Calculations on orthorhombic KIO2F2 [Pca2_1] with r2SCAN yield a ΔHf of -1.59 eV atom⁻¹. Experimentally, it has a formation enthalpy of -876.5 kJ/mol (298 K, solution calorimetry).
With SCAN+rVV10, we obtain for tetragonal ZnMgGe2P4 [I-4] a ΔHf of -0.30 eV atom⁻¹.
Calculations on Y6Pd4MgGa [I4/mmm] with HSE06 yield a ΔHf of -0.82 eV atom⁻¹.
With PET-OMat-S (machine-learned potential), we obtain for orthorhombic Cd4PbTe5 [Imm2] a ΔHf of -0.40 eV atom⁻¹.
Calculations on hexagonal Ga3RhIr2Zr3 [P-62m] with rev-vdW-DF2 (remark: doubtful: it includes the strain energy of another functional's geometry) yield a ΔHf of -0.86 eV atom⁻¹.
With r2SCAN, we obtain for monoclinic NbTaP2 [Pc] a ΔHf of -1.06 eV atom⁻¹.
Calculations on monoclinic Li5SbO5 [C2/m] with r2SCAN yield a ΔHf of -2.11 eV atom⁻¹.
Calculations on hexagonal Au2Pd3Ca [P6/mmm] with PET-OMat-S (machine-learned potential) yield a ΔHf of -0.47 eV atom⁻¹.
With r2SCAN, we obtain for Li3PS3O [Cm] a ΔHf of -1.44 eV atom⁻¹.
Calculations on a sheet of LaOAt [P4/nmm] (1 layer) with r2SCAN+D3(BJ) yield a ΔHf of -3.09 eV atom⁻¹.
Calculations on trigonal ScYRb2S4 [P-3m1] with PBEsol yield a ΔHf of -1.85 eV atom⁻¹.
Calculations on rhombohedral Ag3CuSc4O8 [R-3m] with r2SCAN yield a ΔHf of -2.54 eV atom⁻¹.
With MACE-MPA-0 (machine-learned potential), we obtain for rhombohedral Mg2Cu7Ca3 [R-3m] a ΔHf of -0.10 eV atom⁻¹.
With PET-MAD-S 1.6 (machine-learned potential), we obtain for orthorhombic SrBa2Na3AsSb2 [Amm2] a ΔHf of -1.07 eV atom⁻¹.
With PBEsol, we obtain for orthorhombic Sc4PAsBi2 [Imma] a ΔHf of -1.03 eV atom⁻¹.
Calculations on SrZn3 [C2/m] with PBEsol (remark: doubtful: it relaxed to a cell whose proportions differ from the given one's by over 8%) yield a ΔHf of -0.18 eV atom⁻¹.
Calculations on orthorhombic Co5RhRu3 [Fmm2] with PBEsol yield a ΔHf of 0.12 eV atom⁻¹.
With MS-B86bl, we obtain for hexagonal Ga3NiY3Si2 [P-62m] (remark: doubtful: it includes the strain energy of another functional's geometry) a ΔHf of -0.71 eV atom⁻¹.
With MACE-MPA-0 (machine-learned potential), we obtain for orthorhombic HgBa2P2 [Cmc2_1] a ΔHf of -0.79 eV atom⁻¹.
With r2SCAN, we obtain for hexagonal ScSe [P6_3/mmc] (remark: doubtful: it includes the strain energy of another functional's geometry) a ΔHf of -1.81 eV atom⁻¹.
Calculations on Lu5SbTeO12 [P1] with SOGGA11 (remark: doubtful: it includes the strain energy of another functional's geometry) yield a ΔHf of -2.32 eV atom⁻¹.
With PET-OMat-S (machine-learned potential), we obtain for orthorhombic AlIrMo [Imma] a ΔHf of -0.39 eV atom⁻¹.
Calculations on orthorhombic Au4Mg4Ba3 [Immm] with PBEsol yield a ΔHf of -0.57 eV atom⁻¹.
Calculations on trigonal FeRuSrO6 [P312] with HSE06 yield a ΔHf of -1.45 eV atom⁻¹.
With HSE06, we obtain for rhombohedral Ga6YLa2 [R-3m] a ΔHf of -0.79 eV atom⁻¹.
With r2SCAN+D3(BJ), we obtain for orthorhombic VNbMo2Se8 [Pmm2] a ΔHf of -0.80 eV atom⁻¹.
Calculations on tetragonal ZrY2Sb3 [I4/mmm] with HSE06 (remark: doubtful: it includes the strain energy of another functional's geometry) yield a ΔHf of -1.14 eV atom⁻¹.
With PBEsol, we obtain for CoPtNiCuAl4 [I4mm] a ΔHf of -0.60 eV atom⁻¹.
Calculations on rhombohedral BiSnAu [R3] with vdW-DF2 (remark: doubtful: it includes the strain energy of another functional's geometry) yield a ΔHf of 0.13 eV atom⁻¹.
Calculations on K3GaH6 [Fm-3m] with BLYP (remark: doubtful: it includes the strain energy of another functional's geometry) yield a ΔHf of -0.19 eV atom⁻¹.
Calculations on monoclinic Ga5InAl2As7Sb [Pm] with r2SCAN yield a ΔHf of -0.41 eV atom⁻¹.
Calculations on monoclinic KCl2 [C2/m] with r2SCAN yield a ΔHf of -1.52 eV atom⁻¹.